{"compound": "InGa2Al3N6", "space_group": "Cm", "system": "Zn atom occupying a Ga lattice site (site 2 of 2), sublattice concentration 1/6", "method": "DFT-PBE", "remark": "doubtful: the moment doesn't fit the electron count, so bands are partly filled on this k-mesh", "theoretical widest gap near the Fermi level [eV]": 1.810, "theoretical gap between filled and empty levels [eV]": 0.000}
{"compound": "InSb", "system": "(110)-oriented slab, approximately 9 Å thick", "method": "DFT-PBE", "ionization potential [eV]": 4.6}
{"compound": "TiNbMo2", "space_group": "Imm2", "system": "(010) face, 6.7 Å slab", "method": "DFT-PBE", "surface energy [J/m2]": 2.5}
{"compound": "LaZnPO", "space_group": "Pmmn", "system": "neutral P vacancy, under +0.5% of biaxial strain in the (100) plane (on the ordered crystal's own axes), 32-atom cell, from the pure elements", "method": "DFT (r2SCAN)", "remark": "doubtful: it includes the strain energy of another functional's geometry", "formation energy [eV]": 2.7}
{"compound": "SiGe7", "space_group": "Cm", "method": "GFN1-xTB (tight binding)", "density of states within about 0.4 eV of the Fermi level [states/eV per atom]": 0.088}
{"compound": "Li3GaAl2O6", "space_group": "C2/m", "system": "neutral Li vacancy defect (site 1 of 2), supercell size: 36 atoms, reference: pure elements", "method": "DFT-PBE", "remark": "doubtful: it includes the strain energy of another functional's geometry", "formation energy [eV]": 4.8}
{"compound": "Li2TaNbO6", "space_group": "R3", "method": "DFT-PBE", "shear modulus (Hill average) [GPa]": 69.68, "Young's modulus (Hill average) [GPa]": 173.4, "highest zone-centre vibration of the computed cell [cm⁻¹]": 871.3, "energy of mixing from LiNbO3 and LiTaO3 in the R3c structure [meV/atom]": 2.256, "Poisson's ratio (Hill average)": 0.244, "longitudinal speed of sound in a polycrystal [km/s]": 5.920}
{"compound": "wurtzite CdSe", "space_group": "P63mc", "system": "(11-20) face, 8.6 Å slab", "method": "DFT-PBEsol", "ionization potential [eV]": 5.8, "expt.": "CdSe (P63mc): ionisation energy 6.62 eV (photoemission)"}
{"compound": "CsKCl2", "space_group": "P21/m", "method": "hybrid DFT (HSE06)", "theoretical widest gap near the Fermi level [eV]": 5.878, "theoretical gap between filled and empty levels [eV]": 5.878}
{"compound": "Ga6As5N", "space_group": "P31m", "method": "MACE-MPA-0+D3(BJ) (machine-learned potential)", "shear modulus (Hill average) [GPa]": 32.32, "Young's modulus (Hill average) [GPa]": 83.82, "highest zone-centre vibration of the computed cell [cm⁻¹]": 399.1, "energy of mixing from GaN and GaAs in the P63mc structure [meV/atom]": 92.35, "Poisson's ratio (Hill average)": 0.297, "Vickers hardness (empirical estimate) [GPa]": 4.881}
{"compound": "Hf2Ag", "space_group": "I4/mmm", "system": "(001) surface, 11.8 Å film", "method": "DFT-PBE", "remark": "doubtful: it includes the strain energy of another functional's geometry", "surface energy [J/m2]": 2.8}
{"compound": "Al2PAs", "space_group": "R3m", "system": "(11-20) face, 15.8 Å slab", "method": "DFT-PBEsol", "mean distance to the nearest neighbour [Å]": 2.379, "distance between the film's outermost nuclei [Å]": 14.49, "shortest distance between two atoms [Å]": 2.324}
{"compound": "In2Al4As3P3", "space_group": "P3m1", "method": "DFT-PBEsol", "volume [Å³/atom]": 23}
{"compound": "zinc-blende SnC", "space_group": "F-43m", "system": "(110) face, 7.1 Å film with H-terminated surfaces", "method": "DFT-PBEsol", "distance between the film's outermost nuclei other than H [Å]": 5.327, "shortest distance between two atoms other than H [Å]": 2.158}
{"compound": "CaFCl", "space_group": "P63/mmc", "system": "(11-20) face, 7.9 Å slab", "method": "DFT-PBE", "surface energy [J/m2]": 0.4}
{"compound": "HfTiC", "space_group": "Cmmm", "system": "(100) face, 7.1 Å slab", "method": "MACE-MPA-0 (machine-learned potential)", "surface energy [J/m2]": 2.0}
{"compound": "NiCu", "system": "(101) film, about 8 Å thick ({111} on the underlying cubic axes)", "method": "DFT-PBE", "work function [eV]": 5.1}
{"compound": "2H-GaSb", "system": "(10-10) face, 11.2 Å slab", "method": "PBE+D3(BJ)", "ionization potential [eV]": 4.5, "expt.": "GaSb (F-43m): ionisation energy 4.91 eV"}
{"compound": "SiGe", "space_group": "C2/m", "system": "N atom occupying a Ge lattice site, 5.56% nitrogen-substituted, -1% equibiaxial strain in (11-20) ∥ cubic {110}", "method": "DFT-PBEsol", "lattice constant a [Å]": 6.721, "lattice constant b [Å]": 3.868, "lattice constant c [Å]": 6.713, "change in volume per atom [%]": -1.839}
{"compound": "NbC", "space_group": "F-43m", "system": "neutral C self-interstitial, supercell size: 32 atoms", "method": "DFT-PBE", "largest shift of a host atom [Å]": 0.301}
{"compound": "ScInO3", "space_group": "R-3", "system": "(0001) surface, 18.9 Å film", "method": "RPBE", "ionization potential [eV]": 6.0}
{"compound": "epsilon-Ti2N", "space_group": "P42/mnm", "system": "(001) surface, 4.5 Å film", "method": "r2SCAN+rVV10", "work function [eV]": 3.5}
{"compound": "trirutile CoTa2O6", "system": "(001) face, 18.0 Å slab", "method": "DFT-PBEsol", "theoretical band gap [eV]": 0.0, "expt.": "CoTa2O6 (P42/mnm): optical gap 3.22 eV (taking the gap as direct, at an unstated temperature, by diffuse reflectance, on a powder)"}
{"compound": "ZnCdSn2O6", "space_group": "R3", "method": "DFT-PBE", "density [g/cm³]": 6.665, "mean distance to the nearest neighbour [Å]": 2.088, "lattice constant a [Å]": 5.478, "lattice constant c [Å]": 14.70, "mean distance from Cd to its 6 nearest neighbours [Å]": 2.367, "mean distance from Zn to its 6 nearest neighbours [Å]": 2.222}